According to LDA, Y4ZrCu (P4/mmm) has a volume of 24.8 A^3/atom.

At the HSE06 level, ScMg6Y (P4/mmm) shows a volume of 24.2 A^3/atom.

At the PBEsol level, Sc2CuPdAl2 (C2/m) shows a volume of 16.4 A^3/atom.

When unstrained ZrMo2O8 (C2/c) is measured, the volume is 13.00 Å³/atom (diffraction). At the r2SCAN level, zirconium molybdate (C2/c) (-0.75% axial strain in the [001] direction) shows a volume of 13.0 A^3/atom.

According to PET-OMat-S (machine-learned potential), BiGaWO6 (P312) has a volume of 13.3 A^3/atom.

At the SevenNet-l3i5 (machine-learned potential) level, NiAuSn4 (P4/mmm) shows a volume of 23.7 A^3/atom.

At the LDA level, MgSc2SnN4 (I-42m) shows a volume of 13.9 A^3/atom.

According to SG4, CrCo2 (P6_3/mmc) has a volume of 10.3 A^3/atom.